Calculated properties

When Ca<sub>2</sub>Zr<sub>7</sub>O<sub>16</sub> [P-1] is calculated with r²SCAN, the bulk modulus B is 187 GPa. We ran r²SCAN+U on Mg3Ni3MnO8 [R-3m] and found that its MFP above which phonons contribute half of κ<sub>L</sub> at 300 K from the Boltzmann transport equation with r²SCAN+U is 49.0 nm and its relative weight of four-phonon processes in the scattering of heat-conducting phonons at 300 K (r2SCAN+U Boltzmann transport) is 3.5 %. When LiCuBe<sub>6</sub>Al [I4<sub>1</sub>md] (spin-orbit: if heavy) is calculated with r²SCAN, the phonon-limited resistivity at 300 K along the most conductive direction (r2SCAN, with any spin-orbit correction) is 13.16 uOhm cm, the maximum-to-minimum directional resistivity ratio from r2SCAN with any spin-orbit coupling correction is 1.04, the phonon contribution to the resistivity at 77 K from Ziman's formula with the r2SCAN functional and any spin-orbit coupling (SOC) correction is 0.60 uOhm cm, the phonon-limited temperature coefficient of resistivity α (300 K) is 0.526 % per K, the Drude relaxation time at 300 K (r2SCAN, with any spin-orbit correction) is 15.6 fs and the r²SCAN intraband plasma frequency with spin-orbit coupling correction, if any is 4.85 eV. We ran r²SCAN+U, at 0 K, by one route on Bi<sub>2</sub>CdMnO<sub>6</sub> [R3] and found that its spontaneous polarisation is 89.1 μC cm⁻². We ran r²SCAN on Ca<sub>5</sub>Pb<sub>3</sub>Zr<sub>8</sub>O<sub>24</sub> [Pmc2<sub>1</sub>] and found that its volume is 13.4 A^3/atom. When ilmenite-type MgTiO<sub>3</sub> is calculated with r²SCAN, the volume is 10.2 A^3/atom. Measurements on MgTiO3 (R-3) find a volume of 10.25 Å³/atom (diffraction). When La2Sb2O7 [Fd-3m] is calculated with r²SCAN, from the optical spectrum, the plasma frequency of the Drude term is 1.82 eV. When RbNaCaI<sub>3</sub>Br [Pnma] (temperature: 300) is calculated with r²SCAN, the largest eigenvalue of κ<sub>lat</sub> (r2SCAN, phonon BTE, T = 300 K) is 0.63 W m-1 K-1, the Tr(κ<sub>L</sub>)/3 of the isotopically pure material at 300 K (BTE, r2SCAN functional) is 0.38 W m-1 K-1, the fractional four-phonon contribution to the inverse lifetime of heat-carrying phonons at 300 K from Boltzmann transport theory at the r2SCAN level is 23.0 %, the phonon MFP at 50% of cumulative κ<sub>L</sub> at 300 K from the Boltzmann transport equation with r2SCAN is 4.4 nm, the aa component of the lattice thermal conductivity tensor at 300 K (BTE with r2SCAN force constants) is 0.30 W m-1 K-1 and the κ<sub>ph</sub>(300 K) parallel to b from the Peierls–Boltzmann equation at the r²SCAN level is 0.63 W m-1 K-1. We ran r²SCAN on LiMgTa<sub>2</sub>O<sub>4</sub>F [P-6c2] and found that its bulk modulus B is 151 GPa. When SrAgAl3 [I4mm] (spin-orbit: if heavy) is calculated with r²SCAN, the phonon-limited resistivity at 300 K along the most conductive direction (r2SCAN, with any spin-orbit correction) is 11.64 uOhm cm, the maximum-to-minimum directional resistivity ratio from r2SCAN with any spin-orbit coupling correction is 1.25, the phonon contribution to the electrical resistivity at 77 K (Ziman formula) is 1.82 uOhm cm, the relative increase in electron-phonon resistivity with temperature at 300 K in r²SCAN (spin-orbit correction included, if any) is 0.371 % per K, the Drude relaxation time at 300 K (r2SCAN, with any spin-orbit correction) is 13.1 fs and the r²SCAN intraband plasma frequency with spin-orbit coupling correction, if any is 5.47 eV. When ordered Ge<sub>0.75</sub>Si<sub>0.25</sub> [P-4m2] is calculated with r²SCANh, the ΔH<sub>f</sub> is 0.01 eV per atom. We ran r²SCAN, from the Fermi surface on NaThSb<sub>2</sub> [Pbcm] and found that its directionally averaged Drude plasma energy is 2.86 eV.